{"formula": "antimony(III) sulfide (Sb2S3)", "sg": "No. 2", "xc": "r2SCAN+D3(BJ)", "volume [Å³/atom]": 28.2, "lab value": "Sb2S3 (Pnma): volume = 24.16 Å³/atom (diffraction)"}